A nanosheet of BiSbTe₃ (No. 160) (2-layer slab) was studied in PBE+D3(BJ) (remark: doubtful), where its ionization potential equals 4.78 eV.
A (010)-oriented surface of GeSiO₄ (No. 14) (8.6 Å slab) was studied in PBE+D3(BJ), where its ionization potential equals 8.54 eV.
Within PBE+D4, the (001) surface of BiSeCl (Pnma) (11.2 Å film) is found to have an ionization potential of 5.92 eV.
A (11-20)-oriented surface of MgSnN₂ (No. 160) (5.1 Å slab) was studied in r2SCAN+rVV10, where its ionization potential equals 5.14 eV.
Within LDA, a (100)-oriented surface of wurtzite-derived ZnSiN₂ (13.1 Å slab) is found to have an ionization potential of 5.60 eV.
A (0001)-oriented surface of α-quartz GeO₂ (7.6 Å slab) was studied in r²SCAN, where its ionization potential equals 8.60 eV.
Within r²SCAN, a nanosheet of MoWS₂Te₂ (remark: doubtful) is found to have an ionization potential of 5.92 eV.
A nanosheet of Bi₂Br₃I₃ (No. 8) (layer count 1) was studied in PBE+D3(BJ) (remark: doubtful), where its ionization potential equals 6.61 eV.
Within rev-vdW-DF2, a nanosheet of Bi₂S₃ (No. 166) (layer count 1) is found to have an ionization potential of 6.61 eV.
Within vdW-DF-cx, a nanosheet of tungstenite (WS₂) (No. 194) (4-layer slab) is found to have an ionization potential of 5.31 eV. In the lab, WS2 (R3m) shows an ionisation energy of 5.74 eV (film, 1 layer).
The (100) surface of Y2Si3N4O3 (P-421m) (11.5 Å film) was studied in PBE, where its ionization potential equals 4.55 eV.
Within PBEsol, a (110)-cut slab of BaS (≈11 Å thick, Ba → Ca substitution at the outermost Ba sites) is found to have an ionization potential of 4.53 eV.